## Hf4AlN5 in P3m1
a learned potential, on a structure that the potential relaxed and DFT didn't results
mean atomic volume of the structure optimised with a machine-learned potential and not with DFT: 11.50 A^3/atom
MLIP formation energy (MLIP-relaxed structure, no DFT relaxation): -1.676 eV per atom
machine-learned force field energy above the hull of competing phases (MLFF-optimised geometry, not optimised by DFT): 174 meV/atom

## Sc2GeO5 in P2_1/m
a learned potential, on a structure that the potential relaxed and DFT didn't results
mean atomic volume of the structure optimised with a machine-learned potential and not with DFT: 12.78 A^3/atom
MLIP formation energy (MLIP-relaxed structure, no DFT relaxation): -3.204 eV per atom
machine-learned force field energy above the hull of competing phases (MLFF-optimised geometry, not optimised by DFT): 59 meV/atom
observed: Sc2GeO5 (C2/c): volume = 12.69 Å³/atom (diffraction)